Simulation summary

Compound & Space group & System & Functional & Remark & Result & lab value \\
\hline
α-quartz SiO$_2$ & P3$_2$21 & - & rigid-ion Morse (force field) & - & C$_{44}$ 49.41 GPa; ν$_H$ 0.105; aggregate compressional wave velocity V$_P$ 5.933 km s⁻¹; shear sound speed (polycrystalline) 3.940 km s⁻¹; θ$_D$ from the mean sound velocity 550.3 K & C44 57.94 GPa (alpha quartz, single crystal), Poisson's ratio 0.082 (trigonal, polycrystal, 293 K), longitudinal speed of sound 5.8 km/s (quartz), transverse speed of sound 4.09 km/s (295 K, Voigt-Reuss-Hill average of measured elastic constants), Debye temperature 602 K (hexagonal, from elastic constants, from elastic data) \\
Sr$_3$MgO$_4$ & P4/mmm & - & rigid-ion Morse (force field) & - & C$_{44}$ 33.79 GPa; ν$_H$ 0.267; aggregate compressional wave velocity V$_P$ 5.526 km s⁻¹; shear sound speed (polycrystalline) 3.117 km s⁻¹; θ$_D$ from the mean sound velocity 414.1 K & - \\
Cd3Mg3S4Se2 & P3m1 & - & PBE+D3 & - & theoretical E$_g$^dir 1.234 eV & - \\
Ga4Se3S & - & sheet, +1% biaxial strain in its plane & DFT (PBEsol) & doubtful & direction-averaged hole mass m$_h$ (harmonic mean) 2.544 m0 & - \\